DFT results

PBEsol gives Ni2Mo3O8 (P6_3mc) (-1% uniaxial strain along [0001]) (remark: doubtful: a label or description may not fit the structure that was computed) a magnetic moment per atom of 0.3 Bohr magnetons per atom.
r2SCAN gives TaMo2Pt2Al4 (C222) (at 4 GPa) a DOS near E_F (about ±0.2 eV) of 0.722 states/eV per atom.
r2SCAN gives copper iron disulfide (CuFeS2) (I-4) (+1.5% uniaxial strain along [001]) a calculated minimum direct band gap of 0.635 eV. As measured, CuFeS2 (I-42d) has a smallest direct gap of 0.76 eV (film, spectroscopic ellipsometry).
HSE06+BSE predicts that Cs3SbO4 (Imm2) has a binding energy of the lowest zero-momentum exciton of 1.654 eV, a lowest bright exciton energy of 3.351 eV and a refractive index at 589 nm including excitonic effects of 1.813.
PBEsol predicts that Nb8Mo6FeNi (Fmmm) has a calculated electronic band gap of 0.0 eV.
r2SCAN predicts that Pb5MgSe3S3 (P4/mmm) has a formation enthalpy of -0.8 eV atom⁻¹.
PET-OMat-S (machine-learned potential) predicts that CaPdSi3 (Cmmm) (remark: without LO-TO splitting) has an ω_max(Γ) of 466 cm⁻¹.
HSE06 predicts that Pb2SrCaS4 (P2/m) has a calculated electronic band gap of 2.4 eV.
HSE06 gives Ca3NiMnO6 (R-3c) (-3.6% biaxial strain in the (11-20) plane, other dimensions held) (remark: not the ground state) a largest local spin magnetic moment μ_spin of 2.842 μ_B and a median optical transition energy of 9.867 eV. As measured, unstrained Ca3NiMnO6 (R-3c) has an ordered moment of 2.2 μB (for Mn, neutron powder diffraction).
r2SCAN gives Mg2Cd3SSe4 (Imm2) a Voigt–Reuss–Hill shear modulus of 16.56 GPa, a Young's modulus (Voigt–Reuss–Hill average) of 44.99 GPa, a polycrystalline Poisson's ratio ν (Hill average) of 0.358, a longitudinal sound speed in the polycrystalline material of 4.081 km s⁻¹ and a polycrystalline transverse sound velocity of 1.918 km s⁻¹.
SG4 predicts that perovskite magnesium metagermanate (Pnma) has an incompressibility of 201 GPa. When it is measured, the bulk modulus is 229 GPa (perovskite).
SevenNet-0 (machine-learned potential) predicts that thortveitite-type Sc2Ge2O7 (C2/m) has a formation enthalpy of -2.6 eV atom⁻¹.
HSE06@PBE predicts that Cs3AuGe4 (Pmmn) (+1.2% biaxial strain in the (001) plane) has a calculated electronic band gap of 1.3 eV.
LDA gives NbWB2 (P1) (P1 order with 60% unlike pairs) a DOS near E_F (about ±0.4 eV) of 0.352 states/eV per atom.
HSE06 predicts that Cs2Cu2SnTe4 (C222) has a mean atomic volume of 35 A^3/atom.
HISS gives Mn3Fe2Ni2 (Imm2) (at 15 GPa) a calculated electronic band gap of 0.0 eV.